We ran MACE-MPA-0 (machine-learned potential) on Sc$_{2}$MnNi$_{2}$Sn intermetallic (P$\bar{3}$m1) and found that its shear modulus (Hill average) is 35.07 GPa, its Young's modulus (Hill average) is 91.81 GPa, its elastic constant C11 is 113.7 GPa, its elastic constant C12 is 63.59 GPa, its elastic constant C13 is 47.29 GPa and its elastic constant C33 is 185.9 GPa.
We ran HSE06+D3(BJ) on the lanthanum manganese arsenide LaMnAs (P4/nmm) and found that its computed band gap is 0.00 eV.
We ran r2SCAN-L on the platinum iridium silicide PtIrSi (P4/nmm) (at the lattice parameters of PtNiSi) and found that its computed band gap is 0.00 eV.
We ran DFT (LDA) on iron disilicide (Fm$\bar{3}$m) ((001)-plane biaxial strain: +2.4%) (remark: without LO-TO splitting) and found that its highest zone-center phonon is 350 cm⁻¹.
When baddeleyite-type titanium dioxide (P2$_{1}$/c) is calculated with DFT-HSE06, the computed smallest direct gap is 3.926 eV. Measurements on TiO2 (anatase, I41/amd) find a smallest direct gap of 3.5 eV.
We ran DFT-PBEsol on the magnesium yttrium hafnium oxide MgY$_{2}$HfO$_{6}$ (R$\bar{3}$) and found that its formation energy is -3.44 eV per atom.
We ran HISS on ZnSiN2 (I-42d) and found that its elastic constant C13 is 183.6 GPa, its elastic constant C33 is 332.9 GPa, its elastic constant C44 is 200.2 GPa, its Poisson's ratio (Hill average) is 0.251, its longitudinal speed of sound in a polycrystal is 9.133 km/s and its transverse speed of sound in a polycrystal is 5.267 km/s.
We ran DFT-r2SCAN on IGZO (R3m) ((0001)-plane biaxial strain: -3%) and found that its lattice constant a is 3.220 Å, its lattice constant c is 26.53 Å, its density is 6.567 g/cm³, its mean distance to the nearest neighbour is 1.968 Å, its shortest distance from Zn to its first shell of neighbours is 1.966 Å and its longest distance from Zn to its first shell of neighbours is 1.970 Å. Measurements on InGaZnO4 (amorphous) find a density of 5.9 g/cm³ (film, X-ray reflectivity).
When anti-CdCl2-type diyttrium carbide is calculated with HSE12s, the density of states within about 0.2 eV of the Fermi level is 0.630 states/eV per atom and the mean Fermi velocity is 2.319 10⁵ m/s.
We ran MACE-MPA-0 (machine-learned potential) on Pt$_{8}$PdAu$_{3}$ intermetallic (C2/m) and found that its volume is 16.2 Å³ per atom.
When In3Al2P2As3 (R3m) (+1% biaxial strain in the (0001) plane) is calculated with DFT-HSE06, the computed band gap is 1.21 eV.
When BaSbH (R3m) is calculated with DFT-r2SCAN, the volume is 30.8 Å³ per atom.
We ran DFT-r2SCAN on the silver barium strontium antimonide Ag$_{2}$BaSrSb$_{2}$ (P$\bar{4}$m2) (at the lattice parameters of Na$_{2}$BaSrSb$_{2}$) and found that its computed smallest direct gap is 0.496 eV.
We ran DFT-HSE06 on Bi$_{2}$GeO$_{5}$ (Cmc2$_{1}$) ((100)-plane biaxial strain: +0.75%) and found that its computed smallest direct gap is 3.793 eV. Experimentally, Bi2GeO5 (orthorhombic, Cmc21) has an optical gap of 3.35 eV (powder, nanostructure, from absorption edge near 370 nm, nanosheet microflowers, UV-vis diffuse reflectance).
We ran DFT-PBEsol on the copper cadmium aluminum telluride CuCdAlTe$_{3}$ (Cm) (remark: without LO-TO splitting) and found that its highest zone-center phonon is 320 cm⁻¹.
When Ba$_{3}$Br$_{2}$Cl$_{4}$ (Amm2) is calculated with r2SCAN+D3(BJ)-ATM, the volume is 31.2 Å³ per atom.
When antiperovskite SnSr$_{3}$O (Pm$\bar{3}$m) (-0.8% uniaxial deformation along [001]) is calculated with optPBE-vdW, the lowest optical phonon at the zone centre (negative if imaginary) is 80.83 cm⁻¹.
When NaCl-type gallium nitride ((111)-plane biaxial strain: -3%) is calculated with DFT-PBEsol, the volume is 8.9 Å³ per atom. Measurements on unstrained GaN (P63mc) find a volume of 11.52 Å³/atom (diffraction).
We ran DFT-r2SCAN on the hafnium molybdenum nitride Hf$_{2}$MoN$_{3}$ (Immm) and found that its density is 12.28 g/cm³, its mean distance to the nearest neighbour is 2.208 Å, its lattice constant a is 3.137 Å, its lattice constant b is 4.465 Å, its lattice constant c is 9.556 Å and its mean distance from the Mo site to its 6 nearest neighbours is 2.272 Å.
We ran DFT-PBEsol on Sr2Pd3 (Immm) (remark: without LO-TO splitting) and found that its highest zone-center phonon is 193 cm⁻¹.
We ran evGW0@r2SCAN on SnGe2Se6 (C2/c) and found that its computed smallest direct gap is 2.465 eV.
We ran DFT-r2SCAN on ordered Mg$_{0.5}$Hg$_{0.5}$S (Cm) and found that its bulk modulus is 53 GPa.
We ran DFT-r2SCAN on cubic lanthanum oxyfluoride (F$\bar{4}$3m) and found that its lattice constant a is 5.737 Å, its density is 6.119 g/cm³ and its mean distance to the nearest neighbour is 2.484 Å. In the lab, LaOF (phase not stated) shows a density of 6.02 g/cm³.
When V$_{2}$Hf$_{2}$CN$_{3}$ (P4/mmm) is calculated with DFT (LDA) (remark: doubtful), the magnetic moment is 0.08 μB per atom.